Calculated properties

| Crystal | Space group | System | Functional | Remark | Result | measured |
|---|---|---|---|---|---|---|
| layered lithium chromite | R-3m | - | LDA | not the ground state | highest spin magnetic moment among all atomic sites 2.571 μB | ordered moment 2.68 μB (for Cr, give or take 0.13) |
| PtNb2 | I4/mcm | - | r²SCAN | - | unit-cell parameter a 6.391 Å; c-axis lattice parameter 5.205 Å; ρ_calc 11.90 g cm⁻³; avg. NN distance r_NN 2.702 Å; shortest interatomic distance 2.602 Å | - |
| InCo4S8 | F-43m | neutral antisite In on the S sublattice (4-fold site), 26-atom supercell, elemental reference states | MACE-MPA-0 (machine-learned potential) | - | E_form 1.21 eV | - |
| Al4PtCoRu2 | Cmmm | neutral missing Ru atom, 32-atom supercell, elemental reference states | HSE06 | doubtful: it includes the strain energy of another functional's geometry | E_form 2.57 eV | - |
| In2PdSc | - | (001) surface slab, ca. 11 Å thick, in the ordered crystal's own setting, outermost In sites occupied by Sn | HSE06 | - | calculated E_g 0.00 eV | - |
| AlAu4 (001) surface | I4/m | d_slab = 9.5 Å | SCAN+rVV10 | - | DOS within ~0.2 eV of E_F 0.360 states/eV per atom | - |
| TiRh2 | - | (010) film, about 12 Å thick, with Mn for the outermost Ti | HSE03 | - | calculated E_g 0.00 eV | - |
| Pb2Sn2SSe3 | P4mm | - | PBEsol | - | volume per atom 26.7 Å³ per atom | - |